First-principles data

Within PBEsol, GeMgSe₂ (Cmc2₁) is found to have a D_calc of 4.200 g/cc, a mean nearest-neighbour (NN) spacing of 2.592 Å, a lattice parameter a of 4.025 Å, a unit-cell edge length b of 14.49 Å, a c of 6.910 Å and an average distance from the Ge site to its 5 nearest neighbors of 2.784 Å.

Within PBEsol, Cd3P2O8 (P-1) is found to have a CBM effective mass of 0.39 mₑ.

RuMo₃Nb₄ (Pmmm) (+2% biaxial strain in the (001) plane) was studied in r²SCAN, where its maximum first-shell bond length around niobium equals 2.830 Å and its ε_⊥ (normal to the (001) plane) equals -1.989 %.

Within LDA, CoRuMo (P6₃/mmc) (on the lattice of TaRuCo) is found to have a calculated electronic band gap of 0.00 eV.

Within mBEEF, Hf₂TaS₃Se₃ (Cm) (remark: doubtful: it includes the strain energy of another functional's geometry) is found to have a heat of formation of -1.28 eV atom⁻¹.

Al₂WCo₂ (I4/mmm) was studied in HSE06, where its calculated electronic band gap equals 0.00 eV.

Cr₂Cu₂Ba₂TeS₅ (Pm) was studied in PBEsol, where its isotropic shear modulus μ (Hill approximation) equals 32.32 GPa, its aggregate Young's modulus Y (VRH) equals 82.02 GPa, its largest local magnetic moment (spin contribution) equals 2.833 Bohr magnetons, its ν_VRH equals 0.269, its longitudinal wave speed c_L in a polycrystal equals 4.422 km/s and its polycrystalline transverse sound velocity equals 2.486 km/s.

tetragonal calcium titanium oxide perovskite (+1.5% uniaxial strain along [110]) was studied in HSE06, where its calculated lowest direct bandgap equals 3.806 eV, its E_strained − E_unstrained equals 2.254 meV per atom and its stress along the uniaxial loading direction (positive for tension) equals 4.219 GPa. In experiments on unstrained CaTiO3 (orthorhombic perovskite, Pnma), the smallest direct gap is 3.5 eV (Gamma-Gamma, approximate).

arsenic sulfoiodide (P1̄) was studied in LDA (remark: doubtful: it includes the strain energy of another functional's geometry), where its heat of formation equals -0.37 eV atom⁻¹.

GaRuF₆ (R3̄) was studied in HSE06, where its net magnetic moment μ equals 0.12 Bohr magnetons per atom.

Within MACE-MPA-0 (machine-learned potential), Sn₆CuAu₃Ni₂ (P3̄1c) is found to have an average volume per atom of 20.7 Å^3/atom.

BiGaRh₂Nb₂ (I4̄2d) was studied in HSE06, where its calculated electronic band gap equals 1.06 eV.

RbCuInF6 (P-31m) was studied in r²SCAN, where its D_calc equals 3.982 g/cc, its mean nearest-neighbour (NN) spacing equals 2.130 Å, its lattice parameter a equals 5.625 Å and its c equals 11.50 Å.

Ag₆Ge₂O₇ (P2₁) (-2% uniaxial strain along [001]) was studied in HSE06, where its average volume per atom equals 15.0 Å^3/atom. As measured, unstrained Ag6Ge2O7 (P21) has a volume of 14.50 Å³/atom (diffraction).

AlGa₄Ir (I4/mcm) (-3.6% biaxial strain in the (001) plane) was studied in LDA (remark: doubtful: the result may owe much to the strain of another method's geometry), where its density of states within about 0.4 eV of the Fermi energy equals 0.370 states/eV per atom.

Within PBEsol, BaPb2Te3 (P-3m1) is found to have a CBM effective mass of 0.17 mₑ.

CuAuInAlTe4 (I-4) (-1.6% biaxial strain in the (110) plane) was studied in r²SCAN+rVV10+SOC, where its average volume per atom equals 29.1 Å^3/atom.

Within MACE-MPA-0 (machine-learned potential), La₂YbO₄I (P4/mmm) is found to have an average volume per atom of 19.6 Å^3/atom.

Within SCAN, Mo₇Nb (P4/mmm) (+3.6% shear strain between [100] and [001]) is found to have a density of states within about 0.2 eV of the Fermi energy of 0.498 states/eV per atom.

Al₄B₃P₇ (Imm2) (on the lattice of Al4B3As7) was studied in PBEsol, where its polycrystalline transverse sound velocity equals 5.133 km/s and its elastic-constant Debye temperature T_D equals 632.3 K.

Within r²SCAN, Zr2Ni4GaSb (P-3m1) (+2% uniaxial strain along [1-100]) is found to have a mean transverse normal strain of -0.624 %.

Within PBEsol, Pt₂Co₂Fe₃Mn₃ (P4mm) (on the lattice of Mn3Fe3Co2Ni2) (remark: doubtful) is found to have a mean nearest-neighbour (NN) spacing of 2.383 Å and an average distance from the Pt site to its 12 nearest neighbors of 2.530 Å.

Within HSE06, Ba₂H₃Br (P3̄m1) is found to have a heat of formation of -1.11 eV atom⁻¹.

Within r²SCAN, LuZrNO2 (Imma) is found to have a calculated lowest direct bandgap of 0.975 eV.